Within DFT-PBE, delafossite CuRhO2 (+1.6% strain applied along the [1-100] axis) is found to have a calculated minimum direct band gap of 1.056 eV. Within SCAN, titanium disulphide (P4_2/nmc) (at 4 GPa) is found to have a calculated minimum direct band gap of 0.304 eV. ilmenite-type magnesium metagermanate (at 2.5 GPa) was studied in DFT-PBE, where its calculated minimum direct band gap equals 4.370 eV. As measured, MgGeO3 (Pbca) at ambient pressure has an optical gap of 5.68 eV (polycrystal, 295 K, diffuse reflectance). Within PBE+D3(BJ), In5P4As (Imm2) is found to have a calculated minimum direct band gap of 0.305 eV. cubic perovskite barium zirconium oxide (under biaxial strain of +2% in the (111) plane) was studied in HSE06@PBE, where its calculated minimum direct band gap equals 4.951 eV. Experimentally, unstrained BaZrO3 (cubic perovskite, Pm-3m) has a smallest direct gap of 4.86 eV (UV-visible transmittance). Within HSE06@PBE, ZrGe2Si3N8 (C2) is found to have a calculated minimum direct band gap of 3.243 eV. Li2NbBiO6 (R3) was studied in HSE06@PBE, where its calculated minimum direct band gap equals 2.983 eV. Within DFT (LDA), 24R-carborundum (R3m) is found to have a calculated minimum direct band gap of 2.779 eV. In experiments on SiC (3C, F-43m), the smallest direct gap is 6.0 eV (298 K). Ga3Al4P2As5 (Cm) (under biaxial strain of -2% in the (010) plane) was studied in DFT (LDA), where its calculated minimum direct band gap equals 1.395 eV. Within PBE+D3(BJ), W4S5Te3 (Pm) is found to have a calculated minimum direct band gap of 1.161 eV. Within PBE0, In3SbP2 (I-4m2) is found to have a calculated minimum direct band gap of 0.903 eV. Zn3Hg3S3TeSe2 (P31m) was studied in DFT-HSE06, where its calculated minimum direct band gap equals 1.188 eV.